Computed values

With MACE-MPA-0 (machine-learned potential), we obtain for intermetallic Zr₃Ag (Pm3̄m, No. 221) (-1.5% biaxial strain in the (001) plane) a volume of 21.2 Å³/atom. Measurements on unstrained Zr3Ag (P4/mmm) find a volume of 20.78 Å³/atom (diffraction).

Calculations on LaGeNO₂ (Pmma, No. 51) with PBE yield a volume of 11.8 Å³/atom.

With PBE, we obtain for NbW (Cmme) a volume of 17.0 Å³/atom.

With PET-OMAD-S (machine-learned potential), we obtain for Na₃AsS₄ (P4̄2₁c, No. 114) (at 3 GPa) a volume of 19.5 Å³/atom.

Calculations on ordered Ge₀.₅Si₀.₅O₂ (C2, No. 5) with PBE yield a volume of 16.2 Å³/atom.

With PBEsol, we obtain for BaSrZrHfO6 (Pmmm) (at 7.5 GPa) a volume of 13.7 Å³/atom.

Calculations on LuScO₂Br₂ (P4mm, No. 99) (-2.4% biaxial strain in the (001) plane) with PBE+D3(BJ) yield a volume of 18.0 Å³/atom.

With PET-OMat-S (machine-learned potential), we obtain for intermetallic NiCu₃Al (R3m, No. 160) a volume of 12.2 Å³/atom.

With SevenNet-l3i5 (machine-learned potential), we obtain for YGaAl₂O₆ (yttrium gallium aluminum oxide) (R32, No. 155) (+1% biaxial strain in the (0001) plane) a volume of 10.8 Å³/atom.

With r2SCAN, we obtain for TiMoN₂ (titanium molybdenum nitride) (P6₃/mmc, No. 194) (at 16 GPa) a volume of 9.4 Å³/atom.

Calculations on intermetallic GdPt₂Al₃ (P6/mmm, No. 191) with PBE+U yield a volume of 18.1 Å³/atom.

With vdW-DF, we obtain for Mg₂ZrTiO₆ (magnesium zirconium titanium oxide) (Fm3̄m, No. 225) a volume of 12.8 Å³/atom.